* PbHgS2 in R-3m: SevenNet-l3i5 (machine-learned potential) volume 24 Å^3/atom
* SiO2 in Fd-3m, at 4.5 GPa: PBEsol volume 17 Å^3/atom [expt.: SiO2 (Fd-3m) at ambient pressure: volume = 15.04 Å³/atom (diffraction)]
* ZrSi2-type TiGe2: PET-MAD-S 1.6 (machine-learned potential) volume 16 Å^3/atom [expt.: TiGe2 (Fddd): volume = 15.97 Å³/atom (diffraction)]
* Heusler TiFe2Sn, biaxial ε_∥ = -1%, (001) plane: PET-OMAD-S (machine-learned potential) volume 13 Å^3/atom [expt.: unstrained TiFe2Sn (Fm-3m): volume = 14.01 Å³/atom (diffraction)]
* TaWMo2 in P2/m, biaxial ε_∥ = +1%, (001) plane: EAM (force field) volume 16 Å^3/atom
* Ti3W3Al2C4 in P-3m1, -0.75% biaxial strain in the (10-10) plane: PET-MAD-S 1.6 (machine-learned potential) volume 12 Å^3/atom
* CuAuClI in Pmm2: PBE+D3(BJ) volume 26 Å^3/atom
* Ge4SSe2Te in Pm, [100] axis strained uniaxially by +1.5%: rev-vdW-DF2 volume 24 Å^3/atom
* Cs2WBr3I3 in R3m: PBEsol volume 37 Å^3/atom
* Ti2ZrN3 in P-3m1: MACE-MPA-0 (machine-learned potential) volume 10 Å^3/atom
* HfZrZn6 in I4mm: PET-OMat-S (machine-learned potential) volume 17 Å^3/atom
* HfWSi4 in Amm2: r²SCAN volume 15 Å^3/atom
* L11 NiCu: PBEsol volume 11 Å^3/atom
* HfSiO4 in Fmmm, -0.8% uniaxial strain along [010]: PBEsol volume 23 Å^3/atom [expt.: unstrained HfSiO4 (I41/amd): volume = 10.73 Å³/atom (diffraction)]
* clinoenstatite-type MgGeO3, [001] axis strained uniaxially by +3.6%: rigid-ion Morse (force field) volume 12 Å^3/atom [expt.: unstrained MgGeO3 (C2/c): volume = 10.88 Å³/atom (293 K, diffraction)]
* Ag2LiCl2Br in P3m1, +3% biaxial strain in the (0001) plane: PBE volume 22 Å^3/atom
* KAlSTe in Pmm2: PBEsol volume 32 Å^3/atom
* Pb2AsVO6 in Amm2: SevenNet-0 (machine-learned potential) (remark: doubtful: it relaxed to a cell whose proportions differ from the given one's by over 8%) volume 18 Å^3/atom
* Cd2SeTe in P-4m2: MACE-MPA-0 (machine-learned potential) volume 33 Å^3/atom
* Zr4Al3 in P6/mmm: PBE volume 20 Å^3/atom
* HfCrFe2 in P4/mmm, -2.4% uniaxial strain along [001]: PBE volume 13 Å^3/atom
* IrNi7Si8 in Cm, +3% biaxial strain in the (001) plane: GFN1-xTB (tight binding) (remark: doubtful: it relaxed to a cell whose proportions differ from the given one's by over 8%) volume 14 Å^3/atom
* Nb2Mo2S5Se3 in P3m1: GFN1-xTB (tight binding) volume 18 Å^3/atom
* PdAuCu2Sn2 in Cmmm: PET-OMAD-S (machine-learned potential) volume 17 Å^3/atom
* V3GeS4O in P-6m2: PBE volume 17 Å^3/atom
* Mg2ZnCl6 in C2/m, biaxial ε_∥ = -1%, (100) plane: LDA volume 20 Å^3/atom
* rutile VO2, [001] axis strained uniaxially by -1%: PBEsol volume 10 Å^3/atom [expt.: unstrained VO2 (P42/mnm): volume = 9.77 Å³/atom (diffraction)]
* CaAu2In in Fm-3m: PBE volume 22 Å^3/atom
* MgCdZnO3 in P3m1: r²SCAN volume 13 Å^3/atom
* Co2NiSi6 in I4/mmm, +2% biaxial strain in the (100) plane: PET-OMat-S (machine-learned potential) volume 13 Å^3/atom
* CuNi2O3 in I4/mmm: PBE volume 9 Å^3/atom
* AlN in Pa-3: MACE-MPA-0 (machine-learned potential) volume 10 Å^3/atom [expt.: AlN (P63mc): volume = 10.43 Å³/atom (diffraction)]